First-principles data

Calculations on L12 Cu3Zn with SevenNet-l3i5 (machine-learned potential) yield a lowest optical-branch frequency at the BZ center (negative for an imaginary mode) of 158.5 cm^-1. Calculations on VHfCN (No. 119) with rev-vdW-DF2 yield a DOS near E_F (about ±0.2 eV) of 0.441 states/eV per atom. Calculations on Sn6O (No. 162) with DFT-PBEsol yield a length of lattice vector a of 5.981 angstrom, a unit-cell edge length c of 5.310 angstrom, a density of 7.352 g/cm³, an avg. NN distance r_NN of 2.461 angstrom, a minimum first-shell coordination distance d_min of O of 2.461 angstrom and a longest O bond length in the first coordination shell of 2.461 angstrom. With DFT-PBE, we obtain for alpha-GeTe (R3m) a volume of 28 A^3/atom. Measurements on GeTe (Fm-3m) find a volume of 26.81 Å³/atom (diffraction). Calculations on ordered Si0.5Ge0.5 (No. 8) ((001) plane strained biaxially by +3.6%) with DFT-PBEsol yield a calculated VBM–CBM gap of 0.0 eV. Measurements on Si0.5Ge0.5 (alloy, amorphous) find an optical gap of 1.43 eV (film, hydrogenated a-Si,Ge:H, about 50 at.% Ge, magnetron sputtered, Tauc plot). With DFT-PBE, we obtain for MgCoAu (No. 38) a length of lattice vector a of 4.321 angstrom, a lattice constant b of 8.591 angstrom, a unit-cell edge length c of 5.092 angstrom, a density of 9.844 g/cm³, an avg. NN distance r_NN of 2.604 angstrom and a minimum first-shell coordination distance d_min of Mg of 2.702 angstrom. With PET-OMAD-S (machine-learned potential), we obtain for SrIn2 (No. 194) (uniaxial [1-100] strain of +2%) a total energy per atom referenced to zero strain of 1.940 meV atom⁻¹ and a uniaxial stress (+ tensile, − compressive) of 1.094 GPa. With DFT-PBE, we obtain for a sheet of MoTe2 (-0.75% uniaxial strain in its plane, at right angles to a shortest lattice vector) an in-plane strain perpendicular to the loading direction of 0.462 %. With rigid-ion Morse (force field), we obtain for cuprite (Cu2O) ((001) plane strained biaxially by +0.75%) a volume of 13 A^3/atom. In experiments on unstrained Cu2O (Pn-3m), the volume is 12.97 Å³/atom (diffraction). Calculations on MnPtAgGe (No. 216) with DFT-PBEsol yield a volume of 15 A^3/atom. Calculations on a sheet of GeSSe (biaxial strain ε_∥ = +1.6%) with DFT-PBEsol yield a total energy per atom referenced to zero strain of 4.235 meV atom⁻¹. With DFT-PBEsol, we obtain for β-Ag2Te ((010) plane strained biaxially by -3%) a calculated VBM–CBM gap of 0.0 eV. Measurements on unstrained Ag2Te (α, monoclinic, P21/c) find a band gap of 0.1 eV. Calculations on In4PAsSb2 (No. 156) with DFT-PBEsol yield a lowest optical-branch frequency at the BZ center (negative for an imaginary mode) of 26.92 cm^-1. Calculations on rock-salt CdTe with r²SCAN+rVV10 yield a DOS near E_F (about ±0.2 eV) of 0.340 states/eV per atom and an average v_F of 5.110 10⁵ m/s. With DFT-PBEsol, we obtain for TiTaCo2Al8 (Imm2) (+2% biaxial strain in the (001) plane) a volume of 15 A^3/atom. Calculations on rhombohedral CsGeBr3 (R3m) (+0.75% shear strain between [0001] and [11-20]) with DFT-PBEsol yield a direction-averaged hole mass m_h (harmonic mean) of 0.052 m_e, a total energy per atom referenced to zero strain of 0.075 meV atom⁻¹ and a tangential stress of 0.086 GPa. Calculations on Sr2HfZrO6 (No. 14) ((001) plane strained biaxially by +1.6%) with DFT (LDA) yield a calculated VBM–CBM gap of 3.6 eV. With DFT-PBEsol, we obtain for Ga6PN5 (No. 157) a bulk elastic modulus of 161 GPa. With MACE-MPA-0 (machine-learned potential), we obtain for AuIn2 (Fm-3m) an isotropic shear modulus μ (Hill approximation) of 16.58 GPa, a VRH-averaged elastic modulus E of 44.99 GPa, a single-crystal elastic constant C11 of 75.22 GPa, a single-crystal elastic constant C12 of 40.73 GPa and a single-crystal elastic constant C44 of 16.16 GPa. Calculations on cubic SrSnO3 (No. 221) with PET-OMAD-S (machine-learned potential) yield a bulk elastic modulus of 153 GPa. With HSE06@PBE, we obtain for Mg2SnSiN4 (No. 82) ((001) plane strained biaxially by -3%) a calculated minimum direct energy gap of 3.726 eV. Calculations on cubic AlP ((001) plane strained biaxially by +0.75%) with RPBE yield a volume of 21 A^3/atom. Calculations on K2MgCrF6 (I4/mmm) (at 5 GPa) with TASK yield a calculated VBM–CBM gap of 1.6 eV. Calculations on delafossite AgInO2 (R-3m) with HSE06+D4 yield a calculated VBM–CBM gap of 1.6 eV. Experiment gives it a band gap of 2.05 eV (3-layer polytype, powder, diffuse reflectance).